Simulation summary

Compound; Space group; measured; Theory; Remark; Result
VRuP2; Pmc21; -; r²SCAN; -; "V 3d orbital occupancy per atom 4.0; vanadium 3d band centre (filled states only, Fermi level at zero) -2.27 eV; Ru 4d orbital occupancy per atom 7.3; ruthenium 4d band centre (filled states only, Fermi level at zero) -3.33 eV; P 3p orbital occupancy per atom 3.5; phosphorus 3p band centre (filled states only, Fermi level at zero) -4.72 eV"
Mg4Co7Sb6; Im-3m; -; r²SCAN; -; V/N 16.4 Å³/atom
NiTcBr6; P-31m; -; r2SCAN+U+rVV10; -; separation of the two highest valence bands in the VBM spin channel 0.00 eV
Y3Ni7As4; C2/m; -; r²SCAN; -; "average atomic basin volume of yttrium from Bader analysis 14.0 Å^3; average atomic basin volume of nickel from Bader analysis 13.3 Å^3; average atomic basin volume of arsenic from Bader analysis 19.0 Å^3"
LiNbFeGe; F-43m; -; r²SCAN; -; "Nb 4d orbital occupancy per atom 4.5; occupied Nb 4d band centre relative to the VBM -2.30 eV; Fe 3d orbital occupancy per atom 7.0; occupied Fe 3d band centre relative to the VBM -1.43 eV; Ge 4s orbital occupancy per atom 1.3; occupied Ge 4s band centre relative to the VBM -9.52 eV"
BaGaNpO6; P312; -; r²SCAN; -; "electron mass m* in the basal (ab) plane 43 mₑ; me* along c 34 mₑ"
Zr3Co4As4; Pm; -; r²SCAN; -; "Drude plasma energy ħΩ_p 1.01 eV; Fermi-surface rms average of vF 1.32 ×10⁵ m/s; resistivity–mean free path product (ρλ) 72.4 ×10⁻¹⁶ Ω m²; lowest Drude plasma frequency 0.48 eV; maximum plasma frequency 1.37 eV; ρλ along the most favorable axis 45.7 ×10⁻¹⁶ Ω m²"
Ag2SeO4; Fddd; -; r²SCAN; -; "principal component of the electric field gradient at the silver site -7.03 ×10²¹ V/m²; electric field gradient asymmetry η at the silver nucleus 0.22; principal component of the electric field gradient at the selenium site -0.196 ×10²¹ V/m²; electric field gradient asymmetry η at the selenium nucleus 0.54; principal component of the electric field gradient at the oxygen site 17.0 ×10²¹ V/m²; electric field gradient asymmetry η at the oxygen nucleus 0.20"
Nb12PtAu3; Pmmm; -; r²SCAN; -; "absorptive part of the interband relative permittivity at 0.5 eV 127; absorptive part of the interband relative permittivity at 0.75 eV 95; absorptive part of the interband relative permittivity at 1 eV 62; absorptive part of the interband relative permittivity at 1.25 eV 46; absorptive part of the interband relative permittivity at 1.5 eV 43; absorptive part of the interband relative permittivity at 2 eV 32"
La2CuSn3; Cm; -; r²SCAN; -; "Drude plasma energy ħΩ_p 2.38 eV; Fermi-surface rms average of vF 3.14 ×10⁵ m/s; resistivity–mean free path product (ρλ) 29.7 ×10⁻¹⁶ Ω m²; lowest Drude plasma frequency 2.00 eV; maximum plasma frequency 2.71 eV; ρλ along the most favorable axis 21.7 ×10⁻¹⁶ Ω m²"
UCoP2; P4/nmm; -; r²SCAN; -; "absorptive part of the interband relative permittivity at 0.5 eV 47; absorptive part of the interband relative permittivity at 0.75 eV 48; absorptive part of the interband relative permittivity at 1 eV 31; absorptive part of the interband relative permittivity at 1.25 eV 25; absorptive part of the interband relative permittivity at 1.5 eV 24; absorptive part of the interband relative permittivity at 2 eV 19"
MgAg2Au2; C2/m; -; r²SCAN; -; "unscreened free-electron (Drude) plasma energy 8.12 eV; minimum principal-axis bare plasma energy ħω_p,min 7.74 eV; plasmonic quality factor −ε1/ε2 at 633 nm 2.9; absorptance averaged over the solar spectrum in the opaque limit 19 %; T_lum (film thickness 10 nm) 46 %; width of the photon-energy range with hyperbolic dispersion 0.00 eV"
MnAu2Zn8; Immm; -; r²SCAN; metallic, and in good metals electrons carry most of the heat; "bulk modulus divided by modulus of rigidity 4.24; compressional wave velocity 3.69 km/s; transverse elastic wave velocity vt 1.56 km/s; average elastic wave velocity vm 1.77 km/s; characteristic Debye temperature Θ 213 K; minimum phonon thermal conductivity 0.62 W/m·K"
Ca2Ni3IrSn4; P-4m2; -; r²SCAN; -; "Drude plasma energy ħΩ_p 3.81 eV; Fermi-surface rms average of vF 5.09 ×10⁵ m/s; resistivity–mean free path product (ρλ) 18.1 ×10⁻¹⁶ Ω m²; lowest Drude plasma frequency 3.03 eV; maximum plasma frequency 4.15 eV; ρλ along the most favorable axis 14.9 ×10⁻¹⁶ Ω m²"
Rb2CuBr2Cl2; Cmce; volume = 30.52 Å³/atom (diffraction); r2SCAN+U+rVV10; -; V/N 29.5 Å³/atom
LiBaZr2F11; I4/m; -; r²SCAN; -; "principal component of the electric field gradient at the lithium site 0.086 ×10²¹ V/m²; electric field gradient asymmetry η at the lithium nucleus 0.00; abs(CQ) for Li 0.083 MHz; highest zero-field quadrupole resonance frequency of the Li nuclei 0.042 MHz; principal component of the electric field gradient at the barium site -3.02 ×10²¹ V/m²; electric field gradient asymmetry η at the barium nucleus 0.00"